Simulation summary

Formula & System & measured & Method & Volume [Å^3/atom] \\
\hline
rocksalt lead selenide & ε_biax = -1.6% in the (001) plane & unstrained PbSe (Fm-3m): volume = 28.67 Å³/atom (298 K, diffraction) & r2SCAN meta-GGA & 28.6 \\